DFT results

K₃F₂Br [Immm], (100) surface plane, 10.7-Å-thick slab by r²SCAN+SOC => electron affinity 0.92 eV
MgCu₅ [P6/mmm], V(Cu)[0] center (8-fold site), supercell size: 36 atoms by r2SCAN => density of states within about 0.4 eV of the Fermi level 0.331 states/eV per atom
Sc₄Rh₂CoZn [R3̄m], Ag(Rh) center, substituted fraction x = 1/8 by HSE06 => substitution energy 1.98 eV
Sr2ZnPAs [Cmc21], (110) surface, 4.1 Å film by r²SCAN+D3(BJ)-ATM => theoretical band gap 1.36 eV
Sr₂Pt₂Al₃ [C2/m], (100) surface plane, 4.9-Å-thick slab by HSE06 (remark: doubtful) => density of states within about 0.2 eV of the Fermi level 0.477 states/eV per atom
CdZn₂S₃ [R3m], Sᵢ[0] center, 24-site supercell, all Δμ = 0 relative to the elemental phases by HSE06 (remark: doubtful: it includes the strain energy of another functional's geometry) => formation energy 2.05 eV
Ga₆Al₂As₃Sb₅ [Pm] by PBEsol => lattice constant a 10.28 Å, lattice constant b 4.219 Å, lattice constant c 10.30 Å
ScAg2In4 [P4/mmm] by HSE06 => density of states within about 0.4 eV of the Fermi level 0.309 states/eV per atom
iron trigallide [P4₂/mnm], Ta(Ga) center (2-fold site), substituted fraction x = 1/24 by PBEsol => lattice constant a 6.247 Å, lattice constant c 6.304 Å, mean distance from the doped site to its 2 nearest neighbours 2.471 Å, change in volume per atom -0.174 %
molybdenum hemicarbide [P3̄1m], Cu(Mo) center, substituted fraction x = 1/18 by r²SCAN+D3(BJ)-ATM => density of states within about 0.4 eV of the Fermi level 0.546 states/eV per atom
In₂Ga₅P₇ [Cm], Cd(In) center (site 2 of 2), substituted fraction x = 1/4 by r²SCAN+rVV10 (remark: doubtful) => substitution energy 1.07 eV
Mo3Ge2Si4 [I4/mmm], (001) surface, 11.9 Å film by BEEF-vdW => density of states within about 0.2 eV of the Fermi level 0.487 states/eV per atom
Y₂Ta₂C₃ [P1̄], V(C)[0] center (next to 3 Ta and 3 Y), supercell size: 35 atoms by r2SCAN => density of states within about 0.4 eV of the Fermi level 0.426 states/eV per atom
CdHgZnSe₃ [P3m1], Li(Zn) center (site 1 of 2), substituted fraction x = 1/6 by LDA => theoretical gap between filled and empty levels 0.000 eV
La₃BiSe₂ [P3̄m1] by PBEsol => density of states within about 0.4 eV of the Fermi level 0.512 states/eV per atom
Ba₂SnBi₂ [P4/mbm], Hᵢ[0] center, supercell size: 30 atoms by BEEF-vdW => density of states within about 0.4 eV of the Fermi level 0.467 states/eV per atom
chalcopyrite cadmium germanium diarsenide, Re(Ge) center, substituted fraction x = 1/8 by MS0 => theoretical widest gap near the Fermi level 0.203 eV, theoretical gap between filled and empty levels 0.000 eV [measured: undoped CdGeAs2 (I-42d): band gap 0.57 eV]
HfW₃Mo₄N₈ [Pm] by optB88-vdW => density of states within about 0.4 eV of the Fermi level 0.376 states/eV per atom
Ta₃W₂ [I4/mmm], Hᵢ[0] center, supercell size: 25 atoms by HSE06 => density of states within about 0.4 eV of the Fermi level 0.692 states/eV per atom
In2PAs [Cm], (010) surface, 6.3 Å film by LDA => electron affinity 4.67 eV
Ni2Sn3, (0001) film, about 12 Å thick by MGGAC => work function 4.16 eV
GdRu2B2 [Fddd], (001) surface, 4.9 Å film by PBEsol+U+SOC (remark: doubtful: it includes the strain energy of another functional's geometry) => surface energy 2.35 J/m²
IrNiSi [F4̄3m], Sb(Si) center, substituted fraction x = 1/8 by HSE06 => substitution energy 2.16 eV
tetragonal silver tantalate by HSE06 => theoretical smallest direct gap 3.187 eV
HfPd2P2 [P-3m1], (11-20) surface, 3.9 Å film by r2SCAN => surface energy 1.14 J/m²
SnBiSbTe4, sheet by PBEsol => electron affinity 4.35 eV
In₃Ga₃P₂Sb₄ [Cm], Sb(Ga)[0] center (next to 2 P and 2 Sb), supercell size: 36 atoms by r2SCAN => mean outward shift of the defect site's first shell of neighbours 0.204 Å, largest shift of a host atom 0.332 Å
Pt₈In [I4/mmm], (001) surface plane, 3.9-Å-thick slab by mBEEF => work function 5.66 eV
P₂WO₈ [P1̄], S(O) center (site 4 of 6), substituted fraction x = 1/32 by MS0 (remark: doubtful: it includes the strain energy of another functional's geometry) => substitution energy 3.77 eV
TaMo₂ [P3̄m1], Bᵢ[0] center, molybdenum-rich, 36 atoms/cell by r²SCAN+SOC (remark: doubtful: it includes the strain energy of another functional's geometry) => formation energy 1.25 eV
Cd₃Hg₂ZnTe₆ [Pm] by HSE06 => theoretical widest gap near the Fermi level 0.917 eV, theoretical gap between filled and empty levels 0.917 eV
Y₃CuZn₂ [P4/mmm] by BEEF-vdW (remark: doubtful: it includes the strain energy of another functional's geometry) => formation energy -0.34 eV per atom